DFT results

DFT (r2SCAN) run on Ca4Co (Pm-3m) finished: density = 2.151 g/cm³, mean distance to the nearest neighbour = 2.995 Å, lattice constant a = 5.532 Å, mean distance from the Co site to its 6 nearest neighbours = 2.766 Å
DFT (r2SCAN) run on TiRhCu (I4mm) finished: density = 8.627 g/cm³, mean distance to the nearest neighbour = 2.603 Å, lattice constant a = 3.158 Å, lattice constant c = 8.271 Å, mean distance from the Rh site to its 10 nearest neighbours = 2.650 Å
DFT (r2SCAN) run on Sc₂LaAl₉ (No. 166) finished: density = 3.466 g/cm³, mean distance to the nearest neighbour = 2.776 Å, lattice constant a = 5.491 Å, lattice constant c = 25.96 Å, mean distance from the Sc site to its 16 nearest neighbours = 3.228 Å
hybrid DFT (HSE06) run on BeCuF4 (P21/c) finished: density = 4.268 g/cm³, mean distance to the nearest neighbour = 1.713 Å, lattice constant a = 5.052 Å, lattice constant b = 4.537 Å, lattice constant c = 5.432 Å, β of the conventional cell = 111.8 °
DFT (r2SCAN) run on NbW₄RuC₆ (No. 187) finished: density = 13.21 g/cm³, mean distance to the nearest neighbour = 2.185 Å, lattice constant a = 2.931 Å, lattice constant c = 16.92 Å, mean distance from the Ru site to its 6 nearest neighbours = 2.179 Å
DFT (r2SCAN) run on Ni₃Ga (No. 139) finished: density = 9.229 g/cm³, mean distance to the nearest neighbour = 2.470 Å, lattice constant a = 3.638 Å, lattice constant c = 6.684 Å, mean distance from the Ga site to its 12 nearest neighbours = 2.504 Å
DFT (r2SCAN) run on TiNiIrSn (No. 119) finished: density = 11.47 g/cm³, mean distance to the nearest neighbour = 2.720 Å, lattice constant a = 4.132 Å, lattice constant c = 7.079 Å, mean distance from the Ni site to its 12 nearest neighbours = 2.788 Å
DFT (r2SCAN) run on NaAuSrSe₂ (No. 13) finished: density = 5.617 g/cm³, mean distance to the nearest neighbour = 2.675 Å, lattice constant a = 7.294 Å, lattice constant b = 4.841 Å, lattice constant c = 8.006 Å, β of the conventional cell = 103.2 °
DFT (r2SCAN) run on MgZnO₂ (No. 8) finished: density = 4.278 g/cm³, mean distance to the nearest neighbour = 1.966 Å, lattice constant a = 10.70 Å, lattice constant b = 3.234 Å, lattice constant c = 5.551 Å, β of the conventional cell = 100.4 °
DFT-PBEsol run on Cd₂CuZnO₄ (No. 111) finished: density = 6.582 g/cm³, mean distance to the nearest neighbour = 2.022 Å, lattice constant a = 5.114 Å, lattice constant c = 4.029 Å, mean distance from Cd to its 4 nearest neighbours = 2.189 Å, mean distance from Cu to its 4 nearest neighbours = 1.966 Å
DFT (r2SCAN) run on Ba₂ScSbO₆ (No. 225) finished: density = 6.424 g/cm³, mean distance to the nearest neighbour = 2.191 Å, lattice constant a = 8.221 Å, mean distance from the Sc site to its 6 nearest neighbours = 2.113 Å [lab value: a = 8.2 Å (powder X-ray diffraction); Ba2ScSbO6 (tetragonal): density = 6.54 g/cm³]
DFT (r2SCAN) run on AlSb (F-43m), +0.75% biaxial strain in the (110) plane finished: density = 4.147 g/cm³, mean distance to the nearest neighbour = 2.680 Å, shortest distance from Sb to its first shell of neighbours = 2.680 Å, longest distance from Sb to its first shell of neighbours = 2.689 Å, strain normal to the (110) plane = -0.433 % [lab value: unstrained AlSb (F-43m): density = 4.26 g/cm³ (300 K)]